chromium platinum germanide CrPt₆Ge (space group No. 121) | PBE | maximum local magnetic moment 2.87 μ_B | volume magnetization μ0M 0.30 T | magnitude of the spin polarisation P at the Fermi energy 36 % | energy change from FM to the most stable non-FM ordering 62 meV per magnetic atom
CaVP₂Se₆ (space group No. 13) | r2SCAN+rVV10 | maximum local magnetic moment 2.33 μ_B | volume magnetization μ0M 0.00 T | energy change from FM to the most stable non-FM ordering -117 meV per magnetic atom
CeIr2B2 (space group I4/mmm) | r2SCAN | maximum local magnetic moment 0.87 μ_B | volume magnetization μ0M 0.14 T | magnitude of the spin polarisation P at the Fermi energy 55 % | energy change from FM to the most stable non-FM ordering 6 meV per magnetic atom
potassium cobalt selenide KCo₂Se₂ (space group No. 139) | r2SCAN | maximum local magnetic moment 2.06 μ_B | volume magnetization μ0M 0.00 T | energy change from FM to the most stable non-FM ordering -2 meV per magnetic atom [expt.: ordered moment = 0.6 μB (for Co, powder neutron diffraction)]